1. triclinic ordered ZnSn0.5Si0.25Ge0.25N2 (No. 1), -3% (001) biaxial strain: SevenNet-0 (machine-learned potential) volume 12 Å³ per atom
2. trigonal BiGa3GeTe7 (No. 156): r2SCAN+rVV10 volume 29 Å³ per atom
3. α-ClCs (No. 221): revPBE+D3 volume 39 Å³ per atom; vs experiment: volume 35.04 Å³/atom (diffraction)
4. perovskite-type BRh3Y, +3% (110) biaxial strain: PBEsol volume 15 Å³ per atom; vs experiment: unstrained BRh3Y (Pm-3m): volume 14.44 Å³/atom (diffraction)
5. calcite-type AlBO3 (No. 167): PBE volume 8 Å³ per atom; vs experiment: volume 7.91 Å³/atom (diffraction)
6. trigonal ordered In0.5Ga0.5S0.5Se0.5 (No. 156), +4.5% (0001) biaxial strain: PET-OMat-S+D3(BJ) (machine-learned potential) volume 27 Å³ per atom
7. orthorhombic ordered Ba0.5Ca0.5TiO3 (No. 38), +1% (001) biaxial strain: PBE volume 13 Å³ per atom
8. trigonal C3GeSi2 (No. 156): rVV10 volume 12 Å³ per atom
9. tetragonal ordered Ba0.5Sr0.5TaO3 (No. 123): PET-MAD-S 1.6 (machine-learned potential) volume 13 Å³ per atom
10. orthorhombic ordered Cd0.75Hg0.25Se0.5Te0.5 (No. 25), -3% (001) biaxial strain: Stillinger-Weber (force field) volume 30 Å³ per atom
11. TiBr4 (C2/c), -2.4% biaxial strain in the (001) plane: PET-MAD-S 1.6+D3(BJ) (machine-learned potential) volume 28 Å³ per atom; vs experiment: unstrained TiBr4 (Pa-3): volume 35.67 Å³/atom (diffraction)
12. KHgI3 (Pm-3m): PBEsol volume 41 Å³ per atom; vs experiment: KHgI3 (Pna21): volume 46.80 Å³/atom (diffraction)